DFT results

We ran hybrid DFT (HSE06) on NaAsS2 in R-3 and found that its calculated Eg (direct) is 3.27 eV and its calculated band-gap energy (incl. SOC) is 3.21 eV. Experiment gives NaAsS2 (P21/c) a band gap of 2.23 eV. When Sc6S5 in C2/m is calculated with r²SCAN+rVV10, the ΔEf is -1.96 eV per atom. We ran rev-vdW-DF2 on Nb5Se2 in I4/mmm and found that its ΔEf is -0.45 eV per atom. We ran RPBE on Pr2PtZn(10-1) in P21/m and found that its energy of adsorption of CO (GGA-RPBE) is -0.94 eV. When Ba4Cu2O7(110) in Cmmm is calculated with DFT (r2SCAN), the specific surface energy is 0.38 J/m^2. When Sr2Pd3 in Cmce is calculated with DFT (r2SCAN), the density ρ is 7.02 g cm⁻³, the E_hull (compound itself excluded from the hull) is -6 meV/atom, the atomization energy per atom is 3.82 eV per atom and the Fermi-level density of states is 0.22 per eV per atom. We ran hybrid DFT (HSE06) on Ba4ZrTi3O12 in I4mm and found that its density ρ is 6.12 g cm⁻³ and its E_hull (compound itself excluded from the hull) is 7 meV/atom. When Zr5Sn3Se in P63/mcm is calculated with DFT (r2SCAN), the incompressibility is 117 GPa. When K2CuNbSe4 in Fddd is calculated with r²SCAN+rVV10, the density ρ is 4.02 g cm⁻³, the E_hull (compound itself excluded from the hull) is -4 meV/atom and the atomization energy per atom is 4.02 eV per atom. When the (010) surface of Dy2Te4SO14 in P-1 is calculated with r²SCAN+rVV10 (remark: 4f levels left out), the electron affinity at the semilocal level is 3.63 eV and the E_vac − E_VBM (semilocal DFT) is 7.63 eV. We ran DFT (r2SCAN) on scandium dioxide in C2/m and found that its self-trapped hole level depth is 1.65 eV, its hole self-trapping energy is 0.62 eV and its O-centered hole polaron level depth is 1.65 eV. We ran DFT (r2SCAN) on V3AsTe3(12-30) in P63/m (remark: may be polar) and found that its specific surface energy is 0.67 J/m^2. We ran r²SCAN+rVV10 on CsLi2BS3 in Pnma and found that its elongation of the Wulff shape is 1.15, its flatness of the equilibrium crystal habit is 1.09, its percentage area of the main crystallographic form in the equilibrium habit is 52 %, its weighted surface energy γ̄ (Wulff shape) is 0.315 J/m^2, its formation energy at a particle size of 5 nm is -1.192 eV per atom and its sphericity of the equilibrium crystal shape is 0.89. We ran DFT (r2SCAN) on a neutral Cr vacancy (V_Cr) in KCr3S5 in C2/m (Cr-rich conditions) and found that its ΔEf is 4.53 eV. When MnZn5 in P-62m is calculated with DFT (r2SCAN) (remark: the magnetic order is undecided), the largest site-resolved magnetic moment is 3.86 μB, the spontaneous magnetization is 0.52 T, the spin polarization ratio at the Fermi energy (absolute value) is 46 % and the magnetic energy difference ΔE = E_other − EFM (lowest-energy other order) is 1 meV per magnetic atom. We ran HSE06 with spin-orbit coupling where it matters, averaged at 300 K, over all directions on ZnBeTe2 in P-4m2 and found that its average effective mass of holes with the HSE06 hybrid functional is 0.43 mₑ.